Computed values

Compound, Symmetry, System, Method, Remark, Result, lab value
CaGa2Sb2O7, R32, -, GW (G0W0@r2SCAN), -, calculated band gap 5.1 eV, -
In2CCl2, P-3m1, -, TM, -, formation energy -0.3 eV per atom, -
LiYI4, P2/m, -, optB88-vdW, -, volume 38 Å³ per atom, -
MgTaRh2, P4/mmm, -, PET-OMat-S (machine-learned potential), -, bulk modulus 126 GPa, -
Ti2Pt2AlSb, I-42d, -, r²SCAN, doubtful, mean electron effective mass 0.62 electron masses, -
Zn4SnSb, P4/mmm, -, HSE06, -, lowest optical phonon at the zone centre (negative if imaginary) 26.76 cm⁻¹, -
HfPtSi, F-43m, at p = 7.5 GPa, r²SCAN, -, volume 18 Å³ per atom, HfPtSi (Pnma) at ambient pressure: volume = 15.91 Å³/atom (diffraction)
Ag3PO4, P-3m1, -, SG4, doubtful: the gap is so narrow that the bands may be crossed or inverted, calculated band gap 0.1 eV, -
Fr6Se2IBr, P-6m2, "+2% biaxial strain in the (0001) plane, other dimensions held", HSE06, -, calculated smallest direct gap 2.034 eV, -
ScAuGe, F-43m, -, MS2, -, formation energy -0.8 eV per atom, -
Pb4CdTe5, Immm, -, PET-OMat-S (machine-learned potential), -, bulk modulus 39 GPa, -
RhPdCuAl, F-43m, +3% biaxial strain in the (111) plane, HSE06, -, "density of states within about 0.2 eV of the Fermi level 0.160 states/eV per atom; mean Fermi velocity 10.06 10⁵ m/s; energy relative to the unstrained cell 23.63 meV/atom; mean in-plane stress, positive in tension 9.262 GPa", -